First-principles data

corundum-type V2O3 (R-3c) by rVV10 -> lattice parameter a 4.932 Å, lattice constant c 14.311 Å; vs observed: a = 4.942, c = 14.016 Å (diffraction)
TaYSr2O6 (P21/c) by r2SCAN0 -> lattice parameter a 5.783 Å, length of lattice vector b 5.855 Å, lattice constant c 10.027 Å, β 125.03 degrees
Cs2AgF4 (Cmce) by AM05 -> Ag spin moment 0.52 Bohr magnetons
Ag2GeS3 (Cmc21) by B3LYP -> cell volume per atom 24 Å3/atom; vs observed: volume = 22.06 Å³/atom (diffraction)
In2EuAs2 (P63/mmc) by HSE06+D3 -> magnetization M 1.4 μB per atom; vs observed: saturation moment per atom = 1.4 μB (hexagonal, single crystal, in a saturating field, 5 K, SQUID magnetisation)
CrSi (P213) by DFT-HSE06 -> formation energy per atom 0.0 eV atom⁻¹; vs observed: formation enthalpy = -15 kcal/mol (298 K)
InNaTe2 (I4/mcm), at the r2SCAN+rVV10 geometry by G0W0@HSE06 -> computed bandgap energy 1.8 eV
m-NbLaO4 by revPBE -> formation energy per atom -3.0 eV atom⁻¹
Cs2HgCl4 (Pnma) by vdW-DF-cx -> cell volume per atom 35 Å3/atom; vs observed: volume = 35.76 Å³/atom (295 K, diffraction)
AlB2-type CrB2 (P6/mmm) by revTPSS -> lattice parameter a 2.947 Å, lattice constant c 3.015 Å; vs observed: a = 2.969 Å (hexagonal)
monoclinic GaTe by B3LYP (remark: it relaxed far from the starting structure; the highest polar mode's) -> TO phonon frequency at Γ 263 1/cm
Ce2O3 (P-3m1) by DFT (LDA) -> cell volume per atom 14 Å3/atom; vs observed: Ce2O3 (P321): volume = 15.80 Å³/atom (diffraction)